Computed values

Ag5 Mg4 Zr1 (space group P4/mmm), +0.5% isotropic strain within the (110) plane
functional: DFT-r2SCAN
ε⊥ (normal to the (110) plane): -0.355 %

As2 W1 (space group I4/mcm)
functional: DFT-r2SCAN
theoretical density: 10.99 g cm⁻³
mean nearest-neighbour (NN) spacing: 2.557 Å
a: 5.928 Å
cell length c: 5.738 Å
average distance from the As site to its 5 nearest neighbors: 2.641 Å

Ge7 Si1 (space group P4̄m2), under uniaxial strain of -3% in the [001] direction
functional: DFT-r2SCAN
calculated energy band gap: 0.2 eV

IrCo3Ni (space group Imm2)
functional: DFT-r2SCAN
net magnetic moment μ: 0.0 μB/atom

F6 Pb2 Zn1 (space group I4/mmm)
functional: DFT-HSE06
calculated lowest direct bandgap: 6.080 eV
median of the optical transition energies: 9.654 eV

theta-Al₂O₃, under uniaxial strain of +2.4% in the [100] direction
functional: BEEF-vdW
calculated lowest direct bandgap: 4.826 eV
experimental value: unstrained Al2O3 (α, R-3c): band gap 8.8 eV (direct)

Pt3 V2 (space group Immm), -3% isotropic strain within the (100) plane
functional: MEAM (force field)
V/N: 14 Å³/atom

AlBiO3 (space group C2/m)
functional: DFT-HSE06
strong-absorption onset (α = 10 μm⁻¹): 4.243 eV
optical reflectivity at a wavelength of 589 nm: 14.78 %
n(589 nm): 2.249
imaginary refractive index (589 nm): 0.000
n(193 nm): 2.605
imaginary refractive index (193 nm): 1.371

Ta1 W7 (space group I4/mmm)
functional: PET-MAD-S 1.6 (machine-learned potential)
G_Hill: 118.2 GPa
E_VRH: 301.0 GPa
C11: 378.3 GPa
C12: 142.9 GPa
C13: 142.8 GPa
C33: 376.0 GPa

güggenite (MgCu₂O₃), applied [001]–[010] shear of +2.25%
functional: MGGAC
density of electronic states g(E) within roughly 0.4 eV on either side of the Fermi level: 0.352 states/eV per atom

Cr5Mo2 (space group I4/mmm)
functional: PET-OMat-S (machine-learned potential)
G_Hill: 97.59 GPa
E_VRH: 252.4 GPa
C11: 371.6 GPa
C12: 96.08 GPa
C13: 130.2 GPa
C33: 379.3 GPa

Be2 Cd2 S1 Se4 Zn1 (space group Cc), ordering with P1 symmetry, 58% of pairs unlike
functional: DFT-HSE06
theoretical density: 4.975 g cm⁻³
mean nearest-neighbour (NN) spacing: 2.310 Å
a: 6.800 Å
b-axis lattice constant: 20.07 Å
cell length c: 6.802 Å
β (conventional cell): 109.4 °

Ag4 Al3 Cu1 (space group P2/m)
functional: DFT-HSE06
bulk modulus B: 98 GPa

Al4 Co1 Pt5 (space group P4/mmm)
functional: vdW-DF-C09
remark: doubtful: it includes the strain energy of another functional's geometry
formation energy per atom: -0.7 eV/atom

C₄H₈N₂OS (space group P2₁/c)
functional: r2SCAN+D3(BJ)
a: 4.771 Å
b-axis lattice constant: 14.36 Å
cell length c: 9.429 Å
theoretical density: 1.436 g cm⁻³
mean nearest-neighbour (NN) spacing: 1.137 Å
β (conventional cell): 108.8 °
experimental value: a = 5.079, b = 14.342 Å (single crystal, 298 K, single-crystal X-ray diffraction, on the paper's own axes)

IrNi3Cu3 (space group I4mm)
functional: DFT-PBEsol
remark: doubtful
net magnetic moment μ: 0.2 μB/atom

Ca1 Ge1 O7 Si1 Zr1 (space group P1), -1.6% isotropic strain within the (001) plane
functional: DFT-HSE06
longest Ca bond length in the first coordination shell: 2.652 Å
ε⊥ (normal to the (001) plane): 1.332 %

Mo2 O8 Zr1 (space group C2/m), under uniaxial strain of +0.8% in the [001] direction
functional: rev-vdW-DF2
harmonic average of the effective mass of holes over crystal directions: 2.581 m0
strain energy per atom: -0.153 meV/atom
tension-positive uniaxial stress: 0.055 GPa

Mg2 S4 Se3 Zn5 (space group R3m)
functional: DFT-PBEsol
electron effective mass: 0.15 m0

As1 Cr1 Se4 (space group C2/m), 120° magnetic spiral
functional: rev-vdW-DF2
mean nearest-neighbour (NN) spacing: 2.501 Å

Ge1 S1 Sn1 Te1 (space group R3m)
functional: SevenNet-l3i5 (machine-learned potential)
lowest optical phonon frequency at Γ (imaginary shown as negative): 35.04 cm-1

Cl4 Li1 Lu1 (space group I4₁/a), +2.4% biaxial (100) strain at constant perpendicular cell length
functional: DFT-r2SCAN
strain energy per atom: 7.096 meV/atom
mean in-plane stress (negative in compression): 2.162 GPa

Co1 Cu4 Nb1 (space group F4̄3m), -3% isotropic strain within the (001) plane
functional: DFT-r2SCAN
theoretical density: 9.483 g cm⁻³
mean nearest-neighbour (NN) spacing: 2.402 Å
minimum first-shell distance around Nb: 2.696 Å
longest Nb bond length in the first coordination shell: 2.850 Å
ε⊥ (normal to the (001) plane): 2.683 %

H6 Na1 Pr1 Ru1 (space group F4̄3m)
functional: DFT-PBEsol
optical reflectivity at a wavelength of 589 nm: 20.19 %
n(589 nm): 2.600
imaginary refractive index (589 nm): 0.268
n(193 nm): 1.649
imaginary refractive index (193 nm): 1.734

HfTiTe4 (space group P2/m)
functional: HSE06+D3(BJ)
density of electronic states g(E) within roughly 0.4 eV on either side of the Fermi level: 0.247 states/eV per atom

Co1 Mn2 O4 S2 (space group Cm), under uniaxial strain of +0.8% in the [010] direction
functional: r2SCAN+rVV10
density of electronic states g(E) within roughly 0.2 eV on either side of the Fermi level: 0.267 states/eV per atom
highest spin moment of any atom: 2.752 Bohr magnetons
strain energy per atom: 0.586 meV/atom
tension-positive uniaxial stress: 1.316 GPa

Ce1 In2 Pt1 (space group Cmcm)
functional: DFT-r2SCAN
electron spin polarization in an energy window around EF: 62.65 %
highest spin moment of any atom: 0.870 Bohr magnetons

Fe1 Lu4 Zn3 (space group P4/mmm), keeping the Sc₄FeZn₃ lattice
functional: PET-OMat-S (machine-learned potential)
G_Hill: 45.32 GPa
E_VRH: 119.8 GPa
C11: 161.6 GPa
C12: 77.20 GPa
C13: 96.60 GPa
C33: 142.6 GPa

Dy1 In1 Se2 (space group R3̄m)
functional: AM05+U
remark: doubtful: the run may have ended in a false, metastable or unconverged electronic or spin state
net magnetic moment μ: 1.2 μB/atom

27H-SiC (space group P3m1)
functional: DFT-HSE06
a: 3.073 Å
cell length c: 67.86 Å
theoretical density: 3.239 g cm⁻³
mean nearest-neighbour (NN) spacing: 1.882 Å
minimum first-shell distance around C: 1.881 Å
longest C bond length in the first coordination shell: 1.890 Å
experimental value: a = 3.079, c = 67.996 Å (27H); SiC (hexagonal, P63mc): density 3.2 g/cm³ (300 K)

Al5 As4 In1 P2 (space group P3m1), at 0.5 GPa
functional: DFT (LDA)
V/N: 22 Å³/atom

Mn2InGe (space group P4/mmm)
functional: DFT-PBEsol
density of electronic states g(E) within roughly 0.2 eV on either side of the Fermi level: 0.601 states/eV per atom
average Fermi velocity: 3.062 10⁵ m/s
electron spin polarization in an energy window around EF: -18.43 %
highest spin moment of any atom: 1.950 Bohr magnetons